r2SCAN meta-GGA predicts that Al3Pt2 (space group P-3m1, trigonal) has a ħω_p (r²SCAN) of 5.55 eV, a r2SCAN square-wire resistivity ρ (w = 8 nm, T = 300 K) of 20.4 micro-ohm cm, a phonon-limited resistivity at 77 K from the Ziman formula (r2SCAN) of 0.76 micro-ohm cm, a temperature coefficient of the phonon-limited resistivity at room temperature in r2SCAN of 0.39 % per K, a Drude mean free time of electrons at room temperature from the r2SCAN functional of 26.6 fs and an electrical resistivity anisotropy ratio (max/min) of 1.82.
r2SCAN meta-GGA predicts that Sc2TiPt3 (space group Cmmm) has a cell volume per atom of 17.3 A^3/atom.
r2SCAN meta-GGA predicts that O8W3Zn2 (space group P63mc, hexagonal) has a cell volume per atom of 11.1 A^3/atom.
HSE06 hybrid DFT predicts that Mg3OSi (space group Pm-3m, cubic) has a ρ_calc of 2.65 g/cm^3 and an energy relative to the most stable decomposition products of 193 meV per atom.
HSE06 hybrid DFT predicts that cubic Hf3N4 (space group I-43d, cubic) (carriers: electrons) has a smallest HSE06 direct gap between the first and second conduction bands near the band edge of 0.00 eV and a HSE06 minimum same-k energy spacing from the lowest conduction band to the next near the conduction band minimum (up to 5 eV) of 0 eV.
r2SCAN+rVV10 gives tetragonal GeS2 (space group I-42d, tetragonal) (remark: without LO-TO splitting) a highest-frequency Γ mode without LO–TO splitting of 407 1/cm.
r2SCAN+rVV10 predicts that O4Tl3V (space group P63, hexagonal) has a ρ_calc of 7.81 g/cm^3 and an atomisation energy per atom of 4.61 eV per atom.
r2SCAN+D4 predicts that BrISi6 (space group P2/m, monoclinic) has a ρ_calc of 3.20 g/cm^3 and an energy relative to the most stable decomposition products of 45 meV per atom.
HSE06 hybrid DFT gives GeH4Mg4Ni (space group P-42m, tetragonal) a theoretical E_gap of 0.00 eV.
r2SCAN meta-GGA predicts that CuLi3S2 (space group Ibam, orthorhombic) has a conduction-band effective mass of 0.39 mₑ.
r2SCAN meta-GGA predicts that Ir4Mn2P (space group I4/mmm, tetragonal) has a total magnetic moment per atom of 0.00 μB/atom.
r2SCAN+rVV10 predicts that beta-O5V2 has an energy separation to the next band at the valence band maximum of 0.02 eV, a minimum interband spacing to the next-higher band over near-edge electron states of 0.07 eV, a smallest energy separation to the next band among states near the valence band maximum of 0.00 eV, a splitting between the spin-up and spin-down conduction band minima of 0.00 eV, an abs(Ev↑ − Ev↓) of 0.00 eV and a mean valence-band hole mass parallel to the layers of 3.33 mₑ.
r2SCAN meta-GGA gives CsAgCl2 (space group Cmcm) a theoretical E_gap of 2.85 eV. Experiment gives it an optical gap of 4.17 eV (powder, UV-vis spectrum).
DFT (PBEsol) predicts that AgGeMg (space group P4/nmm, tetragonal) has a cell volume per atom of 18.6 A^3/atom.
DFT (PBEsol) predicts that IrO4Pt (space group Fdd2, orthorhombic) has a cell volume per atom of 10.6 A^3/atom.
r2SCAN meta-GGA gives GaNiZr (space group P-62m, hexagonal) a smallest principal value of the plasma frequency tensor of 0.89 eV, a plasma frequency maximized over polarization directions of 4.80 eV, an rms Fermi velocity of 4.15 10⁵ m/s, a ρ0λ of 25.2 10⁻¹⁶ Ω m², a resistivity–mean free path product along the most favorable axis of 9.1 10⁻¹⁶ Ω m² and a resistivity × electron MFP, worst axis of 228.7 10⁻¹⁶ Ω m².
r2SCAN+rVV10 gives Mg3Ga4Se6S3 (space group P-3m1) a formation energy of -1.06 eV per atom.
r2SCAN meta-GGA gives FLuS (space group R-3m, rhombohedral) a ρ_calc of 6.82 g/cm^3, an energy relative to the most stable decomposition products of 15 meV per atom and an atomisation energy per atom of 5.95 eV per atom. When FLuS (hexagonal β, P63/mmc) is measured, the density is 6.73 g/cm³ (X-ray density).
r2SCAN+rVV10 predicts that ClHg2P3 (space group C2/c, monoclinic) has a lowest optical phonon frequency ω_opt(Γ) of 35 1/cm, a max. Gamma-point phonon frequency (incl. LO/TO splitting) of 464 1/cm and an average frequency of the IR-active modes of 89 1/cm.
r2SCAN+rVV10 gives Cl4S (space group P2/c, monoclinic) a ρ_calc of 2.29 g/cm^3, an energy relative to the most stable decomposition products of 32 meV per atom and an atomisation energy per atom of 1.98 eV per atom.
r2SCAN, from the optical spectrum predicts that BPt (space group P63/mmc, hexagonal) has an intraband plasma frequency of 7.25 eV.
r2SCAN+rVV10 gives HInSe4Si (space group P2, monoclinic) a ρ_calc of 4.43 g/cm^3 and an atomisation energy per atom of 3.30 eV per atom.
phonons alone in r2SCAN, at 300 K gives Pt2Zn (space group I4/mmm, tetragonal) an electron MFP at room temperature from r²SCAN of 19.5 nm.
HSE06, on the structure from r2SCAN predicts that MgIn2F4 (space group I4/mmm) has a high-frequency dielectric constant (HSE06) of 3.85.